DFT results

Sb2S3 (R-3m) by HSE06+D3 → computed least direct gap 0.59 eV, density 4.90 g/cm³, energy above competing phases 87 meV/atom; vs measured: Sb2S3 (Pnma): smallest direct gap 1.72 eV (single crystal, optical absorption); Sb2S3 (stibnite, Pnma): density 4.63 g/cm³ (calculated from X-ray cell)
germanium monosulfide (Cmcm) by HSE06 → computed least direct gap 1.47 eV; vs measured: GeS (Pnma): smallest direct gap 1.7 eV (single crystal, 20 K, photoreflectance)
orthorhombic magnesium silicon nitride by HSE06 → computed least direct gap 6.00 eV, density 3.16 g/cm³; vs measured: density 3140 kg/m³ (ceramic, 300 K); MgSiN2 (Pna21): smallest direct gap 6.35 eV (film, optical transmittance)
CuAsSe2 (Pnma) by HSE06+D3 → computed least direct gap 1.12 eV, density 5.93 g/cm³, energy above competing phases 12 meV/atom
strontium orthogermanate (P-3m1) by HSE06 → computed least direct gap 4.46 eV
NH4Cu4(PO3F)4Cl (P4/nmm) by r2SCAN+U+rVV10 → computed least direct gap 2.29 eV
La3AlO6 (R-3) by HSE06 → computed least direct gap 5.43 eV, density 5.88 g/cm³, energy above competing phases 164 meV/atom
Rb2MgGeTe4 (I-42m) by HSE06 → computed least direct gap 1.72 eV